compound  symmetry  functional  mean atomic volume [Å3/atom]  measured
orthorhombic CuGeAsS  Pca2<sub>1</sub>  r²SCAN+rVV10  20  -
tetragonal calcium copper oxychloride  I4/mmm  DFT (r2SCAN)  16  volume 15.99 Å³/atom (diffraction)
Cu3Au-type Ir<sub>3</sub>Ti  -  DFT (r2SCAN)  14  volume 14.21 Å³/atom (diffraction)
trigonal Ir<sub>3</sub>TaMg<sub>2</sub>  P-3m1  DFT (r2SCAN)  15  -
trigonal Ir<sub>3</sub>Ti<sub>2</sub>Mg  P-3m1  DFT (r2SCAN)  15  -
orthorhombic Ga<sub>6</sub>Mn<sub>2</sub>Zr<sub>3</sub>  Pmmn  DFT (r2SCAN)  17  -
monoclinic Ge<sub>2</sub>SeS  P2<sub>1</sub>/m  DFT (r2SCAN)  23  -
tetragonal GaCu<sub>2</sub>BSe<sub>4</sub>  I-4  DFT (r2SCAN)  19  -
rhombohedral SnRbF<sub>3</sub>  R-3  rev-vdW-DF2  21  SnRbF3 (P21/c): volume 20.64 Å³/atom (296 K, diffraction)
orthorhombic Ga<sub>3</sub>IrBa  Cmcm  DFT (r2SCAN)  22  -
hexagonal Zn<sub>3</sub>Pt<sub>2</sub>Gd  P6/mmm  DFT (r2SCAN)  17  -
orthorhombic Sn<sub>3</sub>Cu<sub>2</sub>Ca<sub>2</sub>  Cmcm  r²SCAN+rVV10  23  -
rhombohedral Ga<sub>2</sub>Mg<sub>2</sub>O<sub>5</sub>  R3m  DFT (r2SCAN)  11  -
cubic Sn<sub>8</sub>Ga<sub>7</sub>Pt<sub>8</sub>Ru  F-43m  DFT-PBEsol  20  -
cubic GaErF<sub>6</sub>  Fm-3m  r²SCAN+rVV10  16  -
monoclinic Hg<sub>2</sub>MgSe<sub>3</sub>  Cc  r²SCAN+rVV10  28  -